First-principles data

Compound; Symmetry; Theory; Remark; Theoretical Eg [eV]; measured
CdZnSn2As4; #82; GW (G0W0 from HSE06); -; 0.57; -
Ca4SbS2; Cmcm; r²SCAN+rVV10; -; 0.44; -
LiSmSn2; #63; DFT-r2SCAN; 4f levels left out; 0.00; -
Cs4SeF2; #63; DFT-HSE06; -; 2.95; -
ScNb3(PO4)6; #146; DFT-HSE06; -; 4.58; -
C10H10Br2Cu2N2; #2; r²SCAN+rVV10; -; 0.97; -
CaAgPdF6; C2/c; DFT-HSE06; -; 1.79; -
LiCrP2O7; #5; DFT-HSE06; -; 5.07; -
Mg2Si2AsP3; #5; DFT-HSE06; -; 1.93; -
AgMnSe2; #160; DFT-r2SCAN; -; 0.00; -
TlTbP2Se6; P21; DFT-HSE06; 4f levels left out; 2.07; -
Sc2RhAl; #216; DFT-HSE06; -; 0.69; -
Ni8B2As; C2/m; DFT-r2SCAN; -; 0.00; -
Ag2TeS3; #36; DFT-HSE06; -; 2.26; -
Tl3DySc2S6; #12; DFT-HSE06; 4f levels left out; 1.54; -
Sr2SnO4; #55; DFT-HSE06; -; 4.14; Sr2SnO4 (Cmce): optical gap 4.6 eV (roughly, at an unstated temperature, by optical absorption)
Ni3Nb(PO4)4; Pm; DFT-HSE06; -; 0.15; -
LaIrCuGa2; #129; DFT-r2SCAN; -; 0.00; -
Ba2Sn5Ge; I4mm; DFT-r2SCAN; -; 0.00; -
MgAu(SeO3)2; #12; DFT-HSE06; -; 2.27; -
Rb2YbI4; #139; r²SCAN+rVV10; -; 0.99; -
Ag3ReI2Br6; #12; r²SCAN+rVV10; -; 0.00; -
Cs2Zr(AsO4)2; #147; DFT-HSE06; -; 6.09; -
Ho5YN6; #12; DFT-HSE06; 4f levels left out; 0.93; -